DFT results

Crystal	Space group	expt.	Method	Modulus of rigidity (G) [GPa]	Modulus of elasticity [GPa]
ε-iron monosilicide	P213	shear modulus = 116.5 GPa (ultrasonic interferometry with synchrotron X-rays), Young's modulus = 310 GPa	DFT-PBEsol	153	379
cubic Al6Zn8Pd16NbLi	Fm-3m	-	DFT (r2SCAN)	33	92
monoclinic Rh48CsTe8	P2/m	-	r²SCAN+rVV10	40	95
Na2Ru2O7	Ima2	-	DFT (r2SCAN)	67	171
tetragonal Ti5N6	P-4m2	-	DFT (r2SCAN)	74	186
orthorhombic Y14CsGe12Te2	Immm	-	DFT (r2SCAN)	40	99
monoclinic magnesium dimolybdate	P21/c	-	DFT (r2SCAN)	18	45
monoclinic Mg3Se2S	Cc	-	r²SCAN+rVV10	18	49
cubic BiB2AsO6	P213	-	DFT (r2SCAN)	22	58
Li4Ca4Si2S5	P-3m1	-	DFT (r2SCAN)	42	100
NiPd2	P-3m1	-	DFT (r2SCAN)	69	184
cubic BeZn3Te4	P-43m	-	r²SCAN+rVV10	28	72
orthorhombic CoZr3Si3	Pnma	-	DFT (r2SCAN)	102	252
monoclinic Sc2GeTe4	C2/m	-	r²SCAN+rVV10	25	63
monoclinic Ga2Rh3Nb	P21/m	-	DFT (r2SCAN)	74	200
monoclinic Pt2Ru3Ti3	P2/m	-	DFT (r2SCAN)	99	260
triclinic Cu3Si4O12H2	P-1	-	r²SCAN+U+rVV10	35	87
In4SbP3	I-42m	-	r²SCAN+rVV10	30	78
trigonal Sn9CsSe18	P-3m1	-	r²SCAN+rVV10	7	19
orthorhombic SnCd4Mg10Te16	Imm2	-	r²SCAN+rVV10	13	34
tetragonal MoTi3N4	I4/mmm	-	DFT (r2SCAN)	164	418
tetragonal Ir4NdCsSi4	P4/mmm	-	DFT (r2SCAN)	53	130
KBa3Cu8S8	Pm	-	DFT (r2SCAN)	29	74
tetragonal RuTiCuO6	P42nm	-	DFT (r2SCAN)	64	173